formula  space group  system  experiment  theory  remark  result
WPtS4  #187  biaxially strained by -1% in the (0001) plane  -  GFN1-xTB (tight binding)  -  density of electronic states g(E) within roughly 0.2 eV on either side of the Fermi level 0.661 states/eV per atom; strain energy per atom 1.072 meV per atom; mean in-plane stress σ∥ (positive = tensile) -0.890 GPa
rutile vanadium dioxide  #136  fixed TiO2 cell  -  DFT-PBEsol  -  density of electronic states g(E) within roughly 0.2 eV on either side of the Fermi level 0.630 states/eV per atom; spin polarisation near the Fermi level 99.93 %; maximum atom-resolved spin moment 0.866 Bohr magnetons
bcc iron  #229  ε_biax = +2% in the (001) plane, all other strains zero  unstrained Fe (Im-3m): ordered moment 2.2 μB (for Fe, neutron scattering)  DFT-PBE  -  density of electronic states g(E) within roughly 0.2 eV on either side of the Fermi level 1.008 states/eV per atom; ⟨vF⟩ 3.743 10⁵ m/s; maximum atom-resolved spin moment 2.263 Bohr magnetons; mean in-plane stress σ∥ (positive = tensile) 7.640 GPa
RuPdNi2Ge4  #6  -  -  DFT-PBE  doubtful: the average over energy may be far from the value at the Fermi level itself, and can even change the other way  density of electronic states g(E) within roughly 0.2 eV on either side of the Fermi level 0.322 states/eV per atom